Computed values

Crystal; Symmetry; Case; Method; Remark; Result; experiment
erbium pyrosilicate; C2/m, no. 12; -; r²SCAN; -; "shear elastic modulus 67 GPa; modulus of elasticity in tension 177 GPa"; Young's modulus 182 GPa (beta (type C), ceramic, 300 K, nanoindentation)
CuPt-ordered InGaP2; R3m; -; the study of doping limits (r2SCAN, against HSE06's band edges); -; "CBM energy minus n-type Fermi-level pinning energy -0.53 eV; p-type doping limit relative to the valence band maximum -0.48 eV"; -
Sn2Zn2As3N; C2, no. 5; helium at an interstitial site; r²SCAN; -; "binding energy for single-He insertion -0.94 eV; lattice volume expansion due to a single helium interstitial 5.0 Å3; Δμ_tot of the cell upon incorporation of a single He atom 0.00 μ_B"; -
IrSc3O6; R-3, no. 148; lithium on the scandium site; the study of a defect (r2SCAN, against HSE06's band edges); -; "energy of formation of the defect with the Fermi energy at the gap centre, in the growth limit that favours it -1.26 eV; defect formation energy E_f (most stable site, EF at mid-gap, growth conditions favoring the defect) -1.26 eV"; -
VTi4Ge3; I4/mcm, no. 140; (110) surface plane; r²SCAN; -; surface energy per unit area 2.05 J/m²; -
AlCu16B15Se32; I-4, no. 82; -; r2SCANh; -; total magnetic moment per atom 0.00 μB per atom; -
SiO2; C2/m; -; HSE; -; calculated Eg 7.35 eV; SiO2 (amorphous, fused silica): band gap 9.0 eV (298 K)
corundum-type diindium trioxide; R-3c, no. 167; (0001) surface plane; r²SCAN; -; surface energy per unit area 1.36 J/m²; -
AlNi2CoSi5; C2/c, no. 15; -; r²SCAN; -; average energy of a set of vacancies 1.88 eV; -
Sc15OsMo8O48; Fmm2; -; r²SCAN; -; "ρ 4.76 g/cc; decomposition energy (negative if stable) 57 meV per atom; cohesion energy 6.42 eV/atom"; -
In2CuY; Cmcm, no. 63; -; r2SCAN+rVV10; -; bulk modulus K 82 GPa; -
Al2Zn2Sm; I4/mmm, no. 139; -; r²SCAN; 4f levels left out; calculated Eg 0.00 eV; -
FeCo8; I4/mmm; -; r2SCAN+rVV10; -; "shear elastic modulus 112 GPa; modulus of elasticity in tension 285 GPa"; -
ReSn7Ag16Te8S16; Fmm2, no. 42; (100) surface plane; r2SCAN+rVV10; -; surface energy per unit area 0.59 J/m²; -
Li2WO6Te; P2_1/c, no. 14; -; HSE; -; calculated minimum vertical gap between the valence and conduction bands 4.88 eV; -
Ir2Ru; P-3m1, no. 164; neutral vacancy on the iridium sublattice; r²SCAN; -; change in net spin moment caused by a single vacancy 0.00 μ_B; -